compound; space group; system; experimental value; functional; remark; result
AlSb grown in a hydrogen ambient (10^−1 bar, 680 °C, anion share 0.3) with Mg at a doping level of 10^17.52 cm⁻³ and given a post-growth anneal at 450 °C; -; -; -; HSE (33% exact exchange) defect energies in mass action; an upper limit; log10 of the compensating charge per cm³ 12
Al₂PdSc; Cmcm, #63; -; -; DFT-r2SCAN; -; "density 4.93 g/cm³; energy above competing phases -16 meV/atom; states at Fermi level 0.43 per eV per atom"
HfN on thirteen monolayers of aluminum nitride on GaN strained by +0%, with indium in atomic plane 4 of the channel; -; -; -; DFT-PBEsol; planes in order from the GaN; "sheet density 48.1 10¹²/cm²; least buckling of a nitride plane 0.55 Å; depth of the electron gas 7.23 Å; subband splitting 0.960 eV"
SrTh2Au2Si4; P-6m2; -; -; DFT-PBE; -; volume 23 Å³ per atom
SrHBr; P4/nmm, #129; -; -; r²SCAN+U ΔSCF; -; Stokes shift of Eu²⁺ 0.61 eV
Ga₂Sr₃O₅I₂; I4/mmm, #139; -; -; r²SCAN+rVV10; -; magnetic moment 0.0 μB per atom
Al₂Ba₃Si₂; Immm, #71; -; -; DFT-PBE; -; "density 3.93 g/cm³; cohesive energy 3.47 eV/atom; states at Fermi level 0.49 per eV per atom"
Al₅Th₂TbGe₂; Cmmm, #65; non-spin-polarized; -; DFT-r2SCAN; 4f levels left out; computed band gap 0.0 eV
CdS on GaAs at +2.5% strain, anion first, with Ga–Se pairs; -; -; -; r²SCAN; positive if it keeps its carrier in the second material; "valence band offset 0.918 eV; conduction band offset 0.137 eV"
Pd₃SrCsSb₃; C2/m, #12; -; -; r²SCAN+rVV10; -; "density 7.07 g/cm³; energy above competing phases 41 meV/atom; cohesive energy 3.76 eV/atom; states at Fermi level 0.43 per eV per atom"
Cs2HfI6; P-3m1; -; -; r²SCAN+rVV10; -; magnetic moment 0.0 μB per atom
Si: the Si(001) surface with 2 Ge, 1 Sb and 1 Si added, structure 86f10c; -; -; -; DFT-r2SCAN; -; energy from the start -2.00 eV
Ni₄ThCa; P6/mmm, #191; -; -; DFT-r2SCAN; -; formation energy -0.2 eV per atom
triclinic NbRbO₃ (100); -; -; -; r²SCAN+rVV10; -; ionization energy 4.2 eV
stannite-type ZnCu₂SiTe₄ (001); -; against: TiO2; -; r²SCAN+rVV10; -; "ionisation energy by the slab's functional 4.46 eV; electron affinity by the slab's functional 3.96 eV"
inverse perovskite BaLiH₃; -; -; -; r²SCAN+rVV10; -; magnetic moment 0.0 μB per atom
ZnYRbTe₃; Cmcm, #63; -; -; DFT-HSE06; -; computed least direct gap 2.14 eV
AgBaP; P4/nmm, #129; -; AgBaP (P63/mmc): volume 25.76 Å³/atom (diffraction); r²SCAN+rVV10; -; volume 25 Å³ per atom
Au₂Rh₃Hf₄Na; P4/mmm, #123; -; -; DFT-r2SCAN; -; magnetic moment 0.0 μB per atom
TiCs₂F₆; P3̄m1, #164; -; -; DFT-r2SCAN; -; electronic permittivity by r2SCAN 2.36
NiAs-type TiSe; P63/mmc; (10-12) surface; -; DFT-PBE; -; surface energy 0.7 J/m²
BaCl₂·H₂O; Pnma, #62; -; -; GW (G0W0@r²SCAN); -; computed band gap 8.2 eV
CsAu2Sn; Cmcm; -; -; DFT-r2SCAN; -; magnetic moment 0.0 μB per atom
OsSrO₅; P4/nmm, #129; -; -; r²SCAN+rVV10; -; formation energy -1.7 eV per atom